DFT results

crystal	space group	system	theory	remark	result	experiment
triclinic Ag2CdGeTe3Se	P1	-	r2SCAN	-	bulk modulus K 43 GPa	-
orthorhombic Fe4GaAl3 (112)	Pmmm	-	r2SCAN	-	WF 4.72 eV	-
orthorhombic (HNO3)(XeF2)	Pnma	-	r2SCAN+D4	-	net magnetization 0.00 Bohr magnetons per atom	-
Cu2CdGeTe2Se2	C2	interstitial Cl	the study of a defect (r2SCAN+rVV10, against HSE06's band edges)	-	defect formation enthalpy at mid-gap EF under the growth conditions most favourable to the defect 2.47 eV; interstitial formation energy at mid-gap (elemental reference) 0.82 eV	-
tetragonal BaHfN2	P4/nmm	-	r2SCAN	-	net magnetization 0.00 Bohr magnetons per atom	-
rhombohedral GaAlSb2	R3m	-	an optimally tuned hybrid (PBE-based)	-	SR exact-exchange weight from optimal tuning 26.5 %; Wannier function spread (tuning orbital) 3.87 Å²	-
CdCN2	R-3m	-	r2SCAN+rVV10	-	elongation of the equilibrium morphology 1.68; flatness of the Wulff polyhedron 1; largest {hkl} Wulff area fraction 97 %; weighted surface energy of the Wulff shape 0.57 J/m2; energy of formation for a particle 5 nanometres in size 0.020 eV per atom; ECS sphericity 0.78	-
Mg3Hf2In3	Pmmm	(112) surface	learned potential, on a structure that it relaxed and DFT didn't	-	E_ads of CO (MLIP energy and geometry, no DFT relaxation) -1.47 eV	-
ScCu4Sn	F-43m	-	r2SCAN	-	formation enthalpy -0.21 eV per atom	-
L12 ScAl3	Pm-3m	-	LDA	-	shear modulus 80 GPa; E-modulus 188 GPa	shear modulus 68.4 GPa (polycrystal, ultrasonic pulse echo), Young's modulus 166 GPa (L1_2, 298 K)
rhombohedral Ni4Sb3Te5 (10-11)	R3	-	r2SCAN	on the Te side of (10−11), next to Ni and Te	energy of dissociatively adsorbed H2 with adjacent fragments, using the r²SCAN functional 0.58 eV	-
monoclinic Mn3Ge5Br16	Cm	gap: HSE06, wavelength: 589, thickness: 500	r2SCAN with independent particles and HSE06's gap	-	difference in optical absorption threshold between polarizations 0.06 eV; α(589 nm) 0.00 per μm; photovoltaic efficiency limit for an absorber thickness of 500 nm 0.2 %; IPA optical dielectric constant 4.46; Abbe's number 14.5	-
hexagonal Ba5As3	P63/mcm	-	r2SCAN	-	formation enthalpy -1.27 eV per atom	-
orthorhombic IrCuGa2	Cmme	-	r2SCAN	-	ρ 12.09 g/cm^3; E_hull (compound itself excluded from the hull) 12 meV atom⁻¹; atomisation energy per atom 4.54 eV per atom; electronic density of states at the Fermi level N(EF) 0.10 per eV per atom	-
BaSr3Ti4O12	P4/mmm	(001) surface	r2SCAN+rVV10	from the mean of two faces 3.5 eV apart; the crystal distorts in a learned potential	semilocal electron affinity χ = E_vac − EC 2.58 eV; semilocal IP 4.81 eV	-
tetragonal Ta3Si4	I4/mmm	-	r2SCAN	-	average vacancy-set energy 2.77 eV	-
LiSrYS3	Pnma	-	r2SCAN	-	ρ 3.46 g/cm^3; E_hull (compound itself excluded from the hull) 18 meV atom⁻¹; atomisation energy per atom 4.94 eV per atom	-
monoclinic Cu3In2GaSe6	C2	Ir_Cu	r2SCAN, against HSE06's band edges	-	donor ionization energy 0.21 eV; deepest defect level measured from the nearest band edge 0.21 eV; photon energy ħω_max at the maximum of the defect emission band 0.47 eV; classical barrier for nonradiative carrier capture 0.21 eV	-
Nb6RhPd	Pm-3	(111) surface	r2SCAN	-	WF 3.79 eV	-
tetragonal Mn3Ni9Ga4	P4/mmm	-	r2SCAN	-	average vacancy-set energy 1.04 eV	-
tetragonal cadmium diphosphide	-	Si_i	r2SCAN	-	interstitial silicon binding energy -2.99 eV; volume change on inserting one Si atom 24.9 Å³; difference in total cell magnetic moment (with minus without one interstitial Si atom) 0.00 Bohr magnetons	-
orthorhombic Zr3RuO	Cmcm	-	the RPA on formation and cohesion (on r2SCAN's orbitals)	-	atomisation energy per atom within the random phase approximation (RPA) 6.75 eV per atom	-
monoclinic CdZn7Te8O32	C2	-	r2SCANh	-	theoretical energy band gap 2.50 eV	-
monoclinic LiCaAlN2	P21/c	-	r2SCAN	-	bulk modulus K 118 GPa	-